First-principles data

Rb2KIF6 (P-1, triclinic)
functional: r2SCAN
volume per atom: 20.3 Å³ per atom

Sc2IrGe3 (Cm)
functional: r2SCAN
volume per atom: 17.7 Å³ per atom

intermetallic HfV14W (Cmmm, orthorhombic)
functional: r2SCAN
volume per atom: 14.2 Å³ per atom

Rb3Na2UF9 (P-3m1)
functional: r²SCAN+U
volume per atom: 18.1 Å³ per atom

potassium silver hafnium chloride KAg2HfCl8 (P-1, triclinic)
functional: r²SCAN+rVV10
volume per atom: 25.6 Å³ per atom

titanium ditelluride (R-3m, rhombohedral)
functional: r²SCAN+rVV10
volume per atom: 30.4 Å³ per atom
experiment: TiTe2 (P-3m1): volume 26.76 Å³/atom (diffraction)

intermetallic Pt5Al (C2/m, monoclinic)
functional: r2SCAN
volume per atom: 15.0 Å³ per atom

gold titanium sulfide AuTi4S8 (F-43m, cubic)
functional: r2SCAN
volume per atom: 19.8 Å³ per atom

intermetallic Mg3InSn2 (Cmmm, orthorhombic)
functional: r2SCAN
volume per atom: 23.2 Å³ per atom

intermetallic La2MgCo2 (P4/mbm, tetragonal)
functional: r2SCAN
volume per atom: 24.0 Å³ per atom

RaPtPoO6 (P312, trigonal)
functional: r2SCAN
volume per atom: 16.9 Å³ per atom

lanthanum rhodium arsenide LaRhAs (P63/mmc, hexagonal)
functional: r2SCAN
volume per atom: 22.0 Å³ per atom
experiment: LaRhAs (I41md): volume 21.84 Å³/atom (diffraction)

intermetallic Zr3Tc2Al (P4/mmm, tetragonal)
functional: r2SCAN
volume per atom: 18.2 Å³ per atom

La2Mn2Ge2C (C2/m, monoclinic)
functional: r2SCAN
volume per atom: 19.6 Å³ per atom

TiPt (Pnma)
functional: r2SCAN
volume per atom: 16.1 Å³ per atom
experiment: TiPt (Pm-3m): volume 16.26 Å³/atom (diffraction)

C14H14CuN4O6 (P-1)
functional: r²SCAN+rVV10
volume per atom: 9.7 Å³ per atom
experiment: volume 10.38 Å³/atom (200 K, diffraction)

Sc2W2C3 (C2/m)
functional: r2SCAN
volume per atom: 13.0 Å³ per atom

CrAt2 (C2/m, monoclinic)
functional: r²SCAN+rVV10
volume per atom: 36.1 Å³ per atom

francium lithium thallium fluoride Fr2LiTlF6 (Fm-3m, cubic)
functional: r2SCAN
volume per atom: 17.7 Å³ per atom

HfFeRhIn (F-43m)
functional: r2SCAN
volume per atom: 16.4 Å³ per atom

zirconium titanium ruthenium boride Zr2TiRu5B2 (P4/mbm, tetragonal)
functional: r2SCAN
volume per atom: 13.5 Å³ per atom

yttrium cobalt silicide YCo3Si2 (P6/mmm, hexagonal)
functional: r2SCAN
volume per atom: 13.4 Å³ per atom

niobium pyrophosphate (P21, monoclinic)
functional: r2SCAN
volume per atom: 14.1 Å³ per atom
experiment: NbP2O7 (Pa-3): volume 13.20 Å³/atom (diffraction)

Mg4As3 (I-43d)
functional: r2SCAN
volume per atom: 19.4 Å³ per atom

yttrium uranium arsenide Y2UAs3 (I4/mmm, tetragonal)
functional: r2SCAN
volume per atom: 24.9 Å³ per atom

SrCeAlS4 (P21/m)
functional: r2SCAN
volume per atom: 24.5 Å³ per atom

K2TiBr4Cl2 (C2/m, monoclinic)
functional: r²SCAN+rVV10
volume per atom: 28.4 Å³ per atom

Zr3BS2 (C2/m, monoclinic)
functional: r2SCAN
volume per atom: 17.1 Å³ per atom

ThPdP2 (I-4m2)
functional: r2SCAN
volume per atom: 19.8 Å³ per atom

CaY3S4 (Pmmm)
functional: r2SCAN
volume per atom: 21.5 Å³ per atom

Hf4NSe5 (C2/m, monoclinic)
functional: r2SCAN
volume per atom: 20.6 Å³ per atom

KLiIn2O4 (Cmcm)
functional: r2SCAN
volume per atom: 12.6 Å³ per atom